## PtP4F12 [I-43m]
r²SCAN+rVV10 results
theoretical density: 3.52 g/cm³
energy relative to competing phases: 16 meV atom⁻¹
cohesive energy (E_coh): 4.29 eV per atom

## Bi3In5O12 [I41cd], no spin
r²SCANh results
ΔE_f: -1.52 eV per atom

## Ir7Ga8 [Pm-3m]
r²SCAN results
net spin moment: 0.00 μB per atom

## Hf2O6Zr [P-31m]
r²SCAN results
volume per atom: 12.5 Å³/atom

## F32GeMg3Zn12 [C2]
derived from HSE06, and from the study of self-trapping (r²SCAN+rVV10, with the carrier's self-interaction removed), with any spin-orbit correction results
theoretical E_g (incl. any SOC shift) − STH level depth: 1.50 eV

## CuIn5S8 [F-43m]
r²SCAN+rVV10 results
B_0: 80 GPa

## Pb4PdPt3 [P-3m1]
r²SCAN results
theoretical density: 14.20 g/cm³
energy relative to competing phases: -1 meV atom⁻¹
cohesive energy (E_coh): 4.36 eV per atom
density of states at the Fermi level: 0.46 per eV per atom

## AlBe2SbTe2 [P63mc]
r²SCAN+rVV10 results
ΔE_f: -0.34 eV per atom

## Pb2Se2SrTe [P-3m1]
r²SCAN+rVV10 results
hydrogenic donor ionization energy E_D: 1.8 meV
donor Bohr radius: 87.5 Å
total (electronic + ionic) dielectric constant ε_0 for screening of a point charge: 46.8

## AsCaGe16Mg15N31 [P1]
r²SCAN results
shear modulus: 85 GPa
Young's modulus of elasticity: 216 GPa

## Fe3Pt (321) [Pm-3n]
r²SCAN+rVV10 results
work function: 4.33 eV

## LiNi8Ga3O16 [P-4m2]
r²SCAN results
volume per atom: 9.7 Å³/atom

## As4CuPt [P21/c]
r²SCAN results
B_0: 115 GPa

## GdSnI8O23Cl [P1]
r²SCAN+rVV10 results
ΔE_f: -0.70 eV per atom

## Al7Ta4U2 [R-3m]
r²SCAN results
ΔE_f: -0.29 eV per atom

## AgBeGeLiS4 [Pc]
HSE results
volume per atom: 19.3 Å³/atom

## Al3CuLa2 [P6/mmm]
r²SCAN results
theoretical density: 4.89 g/cm³
energy relative to competing phases: 62 meV atom⁻¹
cohesive energy (E_coh): 4.17 eV per atom
density of states at the Fermi level: 0.73 per eV per atom

## tungstic oxide [Fd-3m]
r²SCAN+U results
volume per atom: 16.8 Å³/atom
experiment: WO3 (P21/c): volume = 13.22 Å³/atom (diffraction)

## strontium nickel niobate [P-3c1]
r²SCAN+U results
largest local moment: 1.71 μ_B
magnetic polarization J: 0.00 T
magnetic energy difference ΔE = E_other − E_FM (lowest-energy other order): -2 meV per magnetic atom

## B1 hafnium(IV) carbide, dilute Al solute
r²SCAN results
solution energy of Al on the Hf site: 1.93 eV
ΔH_sol(Al on Hf site) at saturation: 2.38 eV
volume change per Al atom substituting for Hf: -3.7 Å^3
Al–vacancy binding energy for Al on the Hf site: 0.88 eV

## CaAlCrO4 [P-1]
HSE results
theoretical band gap E_g: 5.29 eV

## Mo3Nb2O14 (010) [Pmn21]
r²SCAN results
γ_surf: 0.49 J/m^2

## V2O5·3H2O (001) [C2]
HSE06, with the vacuum from r²SCAN+rVV10 results
HSE06 electron affinity of the most stable surface: 6.64 eV

## SZnZr (001) [P4/nmm]
RPBE results
adsorption energy of atomic hydrogen at the GGA-RPBE level: 0.74 eV